## AgBiSCl2 (Cmcm, No. 63)
GGA-PBEsol results
bulk elastic modulus: 48 GPa

## SrYAuSe3 (Cmcm, No. 63)
PET-OMAD-S (machine-learned potential) results
bulk elastic modulus: 50 GPa

## Rb2CdF4 (I4/mmm, No. 139)
DFT-LDA results
bulk elastic modulus: 54 GPa

## Sr8RuPt3 (Pm-3m, No. 221)
r²SCAN results
bulk elastic modulus: 35 GPa

## Ca2RuIrGaSi (Pmm2, No. 25)
GGA-PBEsol results
bulk elastic modulus: 65 GPa

## As4Se3 (R-3m)
vdW-DF3-opt1 results
bulk elastic modulus: 51 GPa

## Mo3Ag (Pm-3n, No. 223)
r²SCAN results
bulk elastic modulus: 239 GPa

## Sr2Ru4Ge2AsP (Amm2, No. 38)
HSE results
bulk elastic modulus: 87 GPa

## In3AlAs3Sb (Pm)
DFT-LDA results
bulk elastic modulus: 58 GPa

## TiMo2 (Cmmm)
GGA-PBEsol results
bulk elastic modulus: 213 GPa

## CoPtAl2 (P2_1, No. 4)
PET-OMat-S (machine-learned potential) results
bulk elastic modulus: 165 GPa

## In2GeBr2I2 (C2/m)
r²SCAN results
remark: doubtful: it relaxed to a cell whose proportions differ from the given one's by over 8%
bulk elastic modulus: 18 GPa

## In2ScAl2N5 (R3m, No. 160)
GGA-PBEsol results
bulk elastic modulus: 158 GPa

## Lu4P3Sb (Cmmm)
GGA-PBEsol results
bulk elastic modulus: 87 GPa

## rhombohedral barium titanium oxide, under 4 GPa pressure
GGA-PBEsol results
bulk elastic modulus: 156 GPa
observed: BaTiO3 (rhombohedral perovskite, R3m): bulk modulus 124 GPa (175 K, high-pressure neutron powder diffraction)

## TiRhGe (P6_3/mmc, No. 194)
PET-OMAD-S (machine-learned potential) results
bulk elastic modulus: 177 GPa

## AlB4P4Sb (Imm2, No. 44)
PET-OMAD-S (machine-learned potential) results
bulk elastic modulus: 129 GPa

## InAl3Sb2P2 (P3m1, No. 156)
HSE results
bulk elastic modulus: 65 GPa

## ZrGe (Fm-3m)
r²SCAN results
bulk elastic modulus: 116 GPa

## BaSr2In (I4/mmm, No. 139)
HISS results
bulk elastic modulus: 16 GPa

## YRhSi (P4/nmm)
SevenNet-0 (machine-learned potential) results
bulk elastic modulus: 97 GPa

## NaLu2NbO6 (R3, No. 146)
HSE results
bulk elastic modulus: 109 GPa

## W4SeS3Te4 (Cm, No. 8)
PET-OMAD-S+D3(BJ) (machine-learned potential) results
bulk elastic modulus: 68 GPa

## In2GaAlSb4 (R3m, No. 160)
SevenNet-l3i5 (machine-learned potential) results
bulk elastic modulus: 36 GPa

## MgNbCo2 (P4/mmm, No. 123)
PET-OMat-S (machine-learned potential) results
bulk elastic modulus: 109 GPa

## CdNbIr2 (P4/mmm, No. 123)
BEEF-vdW results
bulk elastic modulus: 162 GPa

## PtSn2S5Se (P3m1, No. 156)
rVV10 results
bulk elastic modulus: 41 GPa

## TiMnAlGa (I4/mmm, No. 139)
GGA-PBEsol results
bulk elastic modulus: 133 GPa

## W2Mo3N5 (P-6m2, No. 187)
GGA-PBEsol results
bulk elastic modulus: 385 GPa

## Gd5ScTeO12 (P1, No. 1)
GGA-PBEsol results
bulk elastic modulus: 145 GPa

## TiCuSi2 (P4/nmm, No. 129)
PET-OMat-S (machine-learned potential) results
bulk elastic modulus: 129 GPa

## PtTeO4 (I-4, No. 82)
MACE-MPA-0 (machine-learned potential) results
bulk elastic modulus: 34 GPa